DFT results

Calculations on Ge$_\text{O}$ (site 2 of 3) in orthorhombic Al$_4$CO$_4$ (Cmc2$_1$) (1 in 16) with HSE06 yield a theoretical largest energy gap near the Fermi level of 1.213 eV and a theoretical energy separation between the highest filled and lowest empty states of 0.707 eV.

With HSE06, we obtain for Cl$_\text{Se}$ (next to 3 K, 2 Sr and 1 Th) in monoclinic K$_2$SrThSe$_4$ (P2/m) (1 in 16) (remark: doubtful: a hybrid seldom loses a moment, so this one has probably kept a false state from its start) a theoretical largest energy gap near the Fermi level of 2.808 eV, a theoretical energy separation between the highest filled and lowest empty states of 0.000 eV, a cell spin magnetic moment of 0.000 Bohr magnetons and a max. atomic spin moment m$_s$ of 0.000 Bohr magnetons.

With HSE06, we obtain for C$_\text{O}$ in rhombohedral double perovskite Ba$_2$BiTaO$_6$ (1 in 18) a theoretical largest energy gap near the Fermi level of 1.475 eV, a theoretical energy separation between the highest filled and lowest empty states of 1.475 eV and a cell spin magnetic moment of 2 Bohr magnetons. In experiments on Ba2BiTaO6 (R-3), the band gap is 3.2 eV (film, 40 nm, optical absorption).

With HSE06, we obtain for rhombohedral CsBeBr$_3$ (R3m) a theoretical largest energy gap near the Fermi level of 5.527 eV and a theoretical energy separation between the highest filled and lowest empty states of 5.527 eV.

Calculations on Ba2MgTeO6 (Fm-3m) with HSE06 yield a theoretical largest energy gap near the Fermi level of 3.865 eV and a theoretical energy separation between the highest filled and lowest empty states of 3.865 eV.

With HSEsol, we obtain for a neutral Ga vacancy (site 4 of 5) in Ga5N2P3 (Cm) (30-atom cell) (remark: doubtful: the moment doesn't fit the electron count, so bands are partly filled on this k-mesh) a theoretical largest energy gap near the Fermi level of 0.396 eV, a theoretical energy separation between the highest filled and lowest empty states of 0.000 eV, a cell spin magnetic moment of 2 Bohr magnetons and a max. atomic spin moment m$_s$ of 0.586 Bohr magnetons.

Calculations on Na$_\text{Si}$ (site 3 of 5) in trigonal SiC (P3m1) (1 in 35) with HSE06 yield a theoretical largest energy gap near the Fermi level of 1.174 eV, a theoretical energy separation between the highest filled and lowest empty states of 1.174 eV, a cell spin magnetic moment of 3 Bohr magnetons and a max. atomic spin moment m$_s$ of 0.398 Bohr magnetons. In the lab, undoped SiC (6H, P63mc) shows a band gap of 3.0 eV (UV-Vis-NIR transmission).

Calculations on neutral Va$_\text{In}$ in tetragonal Cs$_2$InF$_5$ (P4/mmm) (32-atom cell) with DD-r2SCANH (remark: doubtful) yield a theoretical largest energy gap near the Fermi level of 3.415 eV.

With r2SCAN+D3(BJ)-ATM, we obtain for neutral Va$_\text{In}$ (site 2 of 3) in triclinic In$_6$GaP$_7$ (P1) (28-atom cell) (remark: doubtful: the moment doesn't fit the electron count, so bands are partly filled on this k-mesh) a theoretical largest energy gap near the Fermi level of 0.500 eV and a theoretical energy separation between the highest filled and lowest empty states of 0.000 eV.

Calculations on Sb$_\text{Ge}$ (site 6 of 8) in monoclinic Ge$_8$SSe$_5$Te$_2$ (Pm) (1 in 16) with HSE06 yield a theoretical largest energy gap near the Fermi level of 0.602 eV and a theoretical energy separation between the highest filled and lowest empty states of 0.000 eV.

Calculations on hexagonal BaAlBO$_3$F$_2$ (P6$_3$/m) with HSE06 yield a theoretical largest energy gap near the Fermi level of 8.302 eV and a theoretical energy separation between the highest filled and lowest empty states of 8.302 eV. Measurements on BaAlBO3F2 (P-62c) find an optical gap of 7.52 eV (UV absorption edge).

With HSE06+D3(BJ), we obtain for Cu$_\text{Ni}$ in O1-NiO$_2$ (1 in 9) (remark: doubtful) a theoretical largest energy gap near the Fermi level of 1.092 eV.

With HSE06, we obtain for Li5C9PO10 (Cm) (middle pair) a theoretical largest energy gap near the Fermi level of 3.091 eV, a theoretical energy separation between the highest filled and lowest empty states of 3.091 eV and a pair binding energy (negative = bound) of -1.419 eV.

Calculations on Mn$_\text{Li}$ (3-fold site) in rhombohedral Li$_2$TiTeO$_6$ (R3) (1 in 8) with HSE06 (remark: doubtful: the moment doesn't fit the electron count, so bands are partly filled on this k-mesh) yield a theoretical largest energy gap near the Fermi level of 2.275 eV, a theoretical energy separation between the highest filled and lowest empty states of 0.000 eV, a cell spin magnetic moment of 4.75 Bohr magnetons and a max. atomic spin moment m$_s$ of 4.540 Bohr magnetons. In the lab, undoped Li2TiTeO6 (Pnn2) shows a band gap of 3.67 eV.

With B1WC, we obtain for monoclinic Ga$_4$AlP$_3$Sb$_2$ (Cm) a theoretical largest energy gap near the Fermi level of 1.338 eV and a theoretical energy separation between the highest filled and lowest empty states of 1.338 eV.

With LDA, we obtain for neutral Ag$_\text{i}$ in trigonal KAgZrF$_6$ (P312) (27-atom cell) (remark: doubtful) a theoretical largest energy gap near the Fermi level of 1.553 eV.